DFT results

Calculations on a neutral H interstitial defect in rhombohedral Al$_3$In (R-3m, #166) (biaxially strained by -1.5% in the (111) plane, supercell of 36 atoms, indium-rich) with r2SCAN meta-GGA (remark: doubtful: it includes the strain energy of another functional's geometry) yield an energy of formation of 0.6 eV. With AM05, we obtain for orthorhombic W$_3$Mo$_2$Si$_{10}$ (Fmmm, #69) (remark: doubtful: it includes the strain energy of another functional's geometry) an enthalpy of formation of -0.6 eV/atom. With DFT-LDA, we obtain for a substitutional Sn impurity at the Al site (site 2 of 4) in monoclinic Al$_8$As$_7$Sb (C2, #5) (1 out of 16) a calculated largest gap near E$_F$ of 1.101 eV and a calculated gap between the highest occupied and lowest unoccupied levels of 0.000 eV. Calculations on rhombohedral In$_2$Te$_3$ (indium(III) telluride) (R-3m, #166) with DFT-LDA (remark: doubtful: it includes the strain energy of another functional's geometry) yield an enthalpy of formation of -0.2 eV/atom. In the lab, In2Te3 (F-43m) shows a formation enthalpy of -192 kJ/mol. With optB88-vdW, we obtain for trigonal AgIn (P3m1, #156) a calculated VBM–CBM gap of 0.0 eV. With rev-vdW-DF2, we obtain for a substitutional O impurity at the C site (site 2 of 3) in rhombohedral Hf$_2$Ta$_3$C$_5$ (R-3m, #166) (20% O doping) a density of states within about 0.4 eV of the Fermi energy of 0.347 states/eV per atom. With SevenNet-l3i5 (machine-learned potential), we obtain for orthorhombic Sr$_2$HfO$_4$ (Pbam, #55) an enthalpy of formation of -3.2 eV/atom. Calculations on the (110) surface plane of cubic AgCdSb (F-43m, #216) (film thickness 6.9 Å) with PET-OMAD-S (machine-learned potential) yield a surface energy σ of 0.6 J/m^2. With revTPSS, we obtain for tetragonal RuNiSi$_4$ (P4/mmm, #123) a density of states within about 0.4 eV of the Fermi energy of 0.340 states/eV per atom. With DFT-LDA, we obtain for the (11-20) surface plane of EuGe2-type calcium disilicide (film thickness 3.9 Å) a density of states within about 0.2 eV of the Fermi energy of 0.362 states/eV per atom. Calculations on a (11-20) slab of AuCrS2 (R-3m) (5.3 Å thick) with DFT (PBE) yield a work function of 5.1 eV. Calculations on rhombohedral Ba$_2$N (dibarium nitride) (R-3m, #166) with DFT (PBE) yield a length of lattice vector a of 4.025 Å, a c lattice constant of 22.77 Å, a D$_{calc}$ of 4.501 g/cm³, a mean distance to the closest neighbouring atom of 2.761 Å and a minimum nearest-neighbour distance of 2.761 Å. In the lab, it shows a = 4.029, c = 22.425 Å (293 K, diffraction).